Simulation summary

According to r2SCAN, trigonal Hf3Co2CuSn3 (P3m1) has a net magnetic moment of 0.09 μB/atom.
According to r²SCAN+rVV10, orthorhombic Li2SiTeO6 (Pnn2) has a net magnetic moment of 0.00 μB/atom.
At the r2SCAN level, orthorhombic Cu3O4 (Pnnm) shows a largest atomic moment of 0.24 μB, a magnetisation of 0.15 T, a size of the spin polarisation at Fermi level of 97 % and a lead of parallel spins over the best other order of 12 meV per magnetic atom.
At the r2SCAN level, hexagonal GdPt2Pb (P6_3/mmc) (remark: the magnetic order is undecided) shows a largest atomic moment of 7.07 μB, a magnetisation of 0.98 T, a size of the spin polarisation at Fermi level of 5 % and a lead of parallel spins over the best other order of 1 meV per magnetic atom.
At the r²SCAN+U level, NaMnAsO4 (Pc) shows a volume of 16.0 Å³/atom. As measured, NaMnAsO4 (Pnma) has a volume of 12.76 Å³/atom (diffraction).
According to r2SCAN, tetragonal RhIrO4 (P-42_1m) has a density of 9.47 g/cm³, an energy above competing phases of 5 meV/atom, a cohesive energy of 4.96 eV/atom and a states at Fermi level of 0.41 per eV per atom.
At the r²SCAN+rVV10 level, monoclinic Cu2PtCl6 (C2/m) shows a volume of 22.9 Å³/atom.
At the PBE level, SrAu2Al2 (P4/nmm) shows a formation energy of -0.65 eV/atom.
According to PBEsol, rhombohedral thallium niobate (R-3) has a calculated band gap of 2.29 eV.
At the r²SCAN+U level, tetragonal Sr2TiVO6 (P4/mbm) shows a density of 5.23 g/cm³ and an energy above competing phases of 3 meV/atom.
According to DD-RSH-CAM with spin-orbit coupling, rhombohedral CsAgH2 (R-3c) has a calculated band gap of 3.52 eV.
According to PBE, tetragonal La2MnAlO6 (I4/m) has a net magnetic moment of 0.00 μB/atom.
According to r²SCAN, fully quasi-harmonic, tetragonal AlRuReO6 (P4_2nm) has a mean linear thermal expansion at 300 K in the full quasi-harmonic approximation by r2SCAN of 4.1 10⁻⁶/K.
At the r2SCAN level, monoclinic U2O2Cl5 (C2/m) shows a formation energy of -2.60 eV/atom. In the lab, U2O2Cl5 (phase not stated) shows a formation enthalpy of -2197.4 kJ/mol (single crystal, 298 K).
According to r2SCAN, Ru2HfIn (Fm-3m) has a formation energy of -0.50 eV/atom.
According to r²SCAN+U fit to orders, Monte Carlo, triclinic Ca5Mn2O7 (P-1) (transition: Néel) has a Néel temperature by the fit to orders of 12 K.